## rock salt calcium polonide
PBEsol results
remark: doubtful
static dielectric constant: 14

## SrHfO<sub>3</sub> (strontium hafnate) (No. 148)
PBEsol results
static dielectric constant: 13
measured: SrHfO3 (Pnma): static permittivity 31 (ceramic, at 1 MHz)

## AgBC4N4 (P-43m), -2% uniaxial strain along [001]
PBEsol results
static dielectric constant: 3

## zinc aluminate spinel (No. 227), -0.75% strain applied along the [111] axis
PBEsol results
static dielectric constant: 9
measured: unstrained ZnAl2O4 (spinel, Fd-3m): static permittivity 8.5 (ceramic, microwave frequency)

## Zn2SnSiN4 (I-4), +2% biaxial strain in the (001) plane, other dimensions held
r2SCAN results
static dielectric constant: 11

## Rb2AuH5 (I4mm)
r2SCAN results
static dielectric constant: 6

## Li2O (P42/mnm), -1.2% biaxial strain in the (110) plane
r2SCAN results
static dielectric constant: 7
measured: unstrained Li2O (Fm-3m): static permittivity 6 (at 7-15 GHz, before irradiation, microwave cavity perturbation)

## ordered Mg<sub>0.75</sub>Cd<sub>0.25</sub>S<sub>0.25</sub>Te<sub>0.75</sub> (No. 160)
r2SCAN results
static dielectric constant: 8

## Al<sub>2</sub>BAs<sub>2</sub>Sb (No. 44)
PBEsol results
static dielectric constant: 13

## KRbH2F4 (I422), at 4 GPa
r2SCAN+D3(BJ)-ATM results
static dielectric constant: 5

## Ga<sub>2</sub>Se<sub>3</sub> (gallium(III) selenide) (No. 109), (001) in-plane biaxial strain of +2.4%
SOGGA results
static dielectric constant: 9

## Sr<sub>2</sub>ZnO<sub>3</sub> (No. 62), (100) in-plane biaxial strain of +2%
PBEsol results
static dielectric constant: 15

## TiRhP (F-43m)
PBEsol results
static dielectric constant: 25

## Hf<sub>2</sub>PbGeO<sub>8</sub> (No. 35)
PBEsol results
remark: doubtful
static dielectric constant: 26

## Ga<sub>3</sub>BP<sub>4</sub> (No. 160), +2% strain applied along the [0001] axis
PBEsol results
remark: doubtful
static dielectric constant: 12

## ilmenite-type ZnTiO3 (R-3)
SG4 results
static dielectric constant: 25
measured: static permittivity 19 (ilmenite, ceramic, microwave, 10 GHz)

## Ti4Pt4In2BiSb (I-4), +3% uniaxial strain along [110]
PBEsol results
remark: doubtful
static dielectric constant: 28

## ordered Mg<sub>0.5</sub>Cd<sub>0.5</sub>O (No. 160), under 8 GPa
SOGGA results
remark: doubtful
static dielectric constant: 8

## Ba<sub>2</sub>Lu<sub>2</sub>O<sub>5</sub> (No. 123), under 12 GPa
r2SCAN results
static dielectric constant: 26

## ordered KMg<sub>0.5</sub>Zn<sub>0.5</sub>F<sub>3</sub> (No. 225)
PBEsol results
static dielectric constant: 8

## double perovskite tricalcium tungstate, [100]–[010] shear strain: +1.5%
r2SCAN results
static dielectric constant: 24
measured: unstrained Ca3WO6 (P21/c): static permittivity 15.3 (polycrystal, microwave dielectric measurement)

## BeO<sub>2</sub> (beryllium peroxide) (No. 205), (001) in-plane biaxial strain of +2%
r2SCAN+D3(BJ)-ATM results
static dielectric constant: 20

## NaAlSnTeSe<sub>3</sub> (No. 1)
PBEsol results
static dielectric constant: 10

## BiInO<sub>3</sub> (bismuth indate) (No. 62)
r2SCAN results
static dielectric constant: 61
measured: BiInO3 (Pnma): static permittivity 45 (film, impedance analyser)

## InGa<sub>3</sub>Al<sub>2</sub>P<sub>2</sub>As<sub>4</sub> (No. 1)
PBEsol results
remark: doubtful
static dielectric constant: 14

## Ag4Zn2Si2Se7S (P1)
PBEsol results
remark: doubtful
static dielectric constant: 11

## LT-zirconium molybdate
r2SCAN+D3(BJ)-ATM results
static dielectric constant: 12

## BeZn<sub>3</sub>Te<sub>4</sub> (No. 215)
r2SCAN+D3(BJ)-ATM results
static dielectric constant: 10

## ordered NaSn<sub>0.5</sub>Ge<sub>0.5</sub>Cl<sub>3</sub> (No. 146), -1% strain applied along the [1-100] axis
PBEsol results
static dielectric constant: 11

## NaCl2 (I4/mmm)
PBEsol results
static dielectric constant: 8

## NaScAg2Cl6 (R3)
r2SCAN results
static dielectric constant: 9

## orthorhombic perovskite yttrium indium oxide
PBEsol results
static dielectric constant: 37
measured: YInO3 (hexagonal, P63cm): static permittivity 10 (298 K, impedance analysis)